{"formula": "FeCo4Al3", "sg": "Im-3m", "xc": "r2SCAN meta-GGA", "ΔH_f [eV atom⁻¹]": -0.43}
{"formula": "intermetallic MnCuZnAl", "sg": "F-43m, no. 216", "xc": "r2SCAN meta-GGA", "ΔH_f [eV atom⁻¹]": -0.15}
{"formula": "Cs3Fe5O12", "sg": "Pm", "xc": "r2SCAN+U", "ΔH_f [eV atom⁻¹]": -1.34}
{"formula": "Cs2TlF5", "sg": "C2/m", "xc": "r2SCAN meta-GGA", "ΔH_f [eV atom⁻¹]": -2.56}
{"formula": "Cr3GeN", "sg": "Pmc21", "xc": "r2SCAN meta-GGA", "ΔH_f [eV atom⁻¹]": -0.29}
{"formula": "intermetallic CsK₂", "sg": "P6₃/mmc, no. 194", "xc": "r2SCAN meta-GGA", "ΔH_f [eV atom⁻¹]": 0.00}
{"formula": "Li₃(BF₄)F₂", "sg": "P2₁/m, no. 11", "xc": "DFT (PBE)", "ΔH_f [eV atom⁻¹]": -2.91}
{"formula": "Be₂(CO₃)F₂", "sg": "Pba2, no. 32", "xc": "r2SCAN meta-GGA", "ΔH_f [eV atom⁻¹]": -2.60}
{"formula": "SbBr2F", "sg": "Pnma", "xc": "r2SCAN+D4", "ΔH_f [eV atom⁻¹]": -1.26}
{"formula": "U₃Si (uranium silicide)", "sg": "Cmcm, no. 63", "expt.": "U3Si (I4/mcm): formation enthalpy -105 kJ/mol (at 298 K, by calorimetry)", "xc": "DFT (PBE)", "ΔH_f [eV atom⁻¹]": -0.04}
{"formula": "KScO2", "sg": "R-3m", "xc": "HSE06 hybrid DFT", "ΔH_f [eV atom⁻¹]": -2.86}
{"formula": "AgAl₄BS₈", "sg": "F-43m, no. 216", "xc": "r2SCAN meta-GGA", "ΔH_f [eV atom⁻¹]": -0.82}
{"formula": "orthorhombic BaZn₂As₂", "xc": "r2SCAN+rVV10", "ΔH_f [eV atom⁻¹]": -0.85}
{"formula": "Ca₃LaAs₃ (calcium lanthanum arsenide)", "sg": "R3c, no. 161", "xc": "r2SCAN meta-GGA", "ΔH_f [eV atom⁻¹]": -1.51}
{"formula": "ThS₂O₇(SO₄)", "sg": "C2, no. 5", "xc": "r2SCAN+rVV10", "ΔH_f [eV atom⁻¹]": -1.98}
{"formula": "Be4ReN5", "sg": "P21", "xc": "r2SCAN meta-GGA", "ΔH_f [eV atom⁻¹]": -0.77}
{"formula": "LiCrF₃ (lithium chromium fluoride)", "sg": "Cc, no. 9", "xc": "r2SCAN+U", "ΔH_f [eV atom⁻¹]": -2.85}
{"formula": "YTiS3", "sg": "Pnma", "xc": "r2SCAN+rVV10", "ΔH_f [eV atom⁻¹]": -2.01}
{"formula": "RbBa₂F₅ (rubidium barium fluoride)", "sg": "C2/c, no. 15", "xc": "r2SCAN meta-GGA", "ΔH_f [eV atom⁻¹]": -3.78}
{"formula": "1T-PtS2", "sg": "P-3m1", "expt.": "formation enthalpy -108.8 kJ/mol, or -0.3759 eV/atom", "xc": "r2SCAN+rVV10", "ΔH_f [eV atom⁻¹]": -0.44}
{"formula": "LuZr4Tl3", "sg": "I4/mcm", "xc": "r2SCAN meta-GGA", "ΔH_f [eV atom⁻¹]": -0.17}
{"formula": "ordered Cs₀.₅Rb₀.₅LuO₂", "sg": "P2/c, no. 13", "xc": "HSE06 hybrid DFT", "ΔH_f [eV atom⁻¹]": -2.69}
{"formula": "Ba₂TiSiO₆", "sg": "P2₁/m, no. 11", "xc": "r2SCAN+U", "ΔH_f [eV atom⁻¹]": -3.29}
{"formula": "TlYS2", "sg": "R-3m", "xc": "HSE06 hybrid DFT", "ΔH_f [eV atom⁻¹]": -1.66}
{"formula": "CuNbRe₂S₄ (copper niobium rhenium sulfide)", "sg": "P-1, no. 2", "xc": "DFT (PBE)", "ΔH_f [eV atom⁻¹]": -0.56}
{"formula": "Bi₂AlTe₂BrCl₄", "sg": "C2/c, no. 15", "xc": "r2SCAN+D4", "ΔH_f [eV atom⁻¹]": -1.11}
{"formula": "Cr₂P (chromium phosphide)", "sg": "P-62m, no. 189", "xc": "r2SCAN meta-GGA", "ΔH_f [eV atom⁻¹]": -0.41}
{"formula": "β-HfNBr", "sg": "R-3m, no. 166", "xc": "r2SCAN meta-GGA", "ΔH_f [eV atom⁻¹]": -1.92}
{"formula": "Fe₈O₉ (iron oxide)", "sg": "P-3, no. 147", "xc": "r2SCAN+U", "ΔH_f [eV atom⁻¹]": -1.47}
{"formula": "NaTcO(PO₄)", "sg": "Pna2₁, no. 33", "xc": "r2SCAN meta-GGA", "ΔH_f [eV atom⁻¹]": -2.10}
{"formula": "CoMnVN3", "sg": "Cc", "xc": "r2SCAN meta-GGA", "ΔH_f [eV atom⁻¹]": -0.58}
{"formula": "ZnBe2N2", "sg": "C2/m", "xc": "r2SCANh", "ΔH_f [eV atom⁻¹]": -0.77}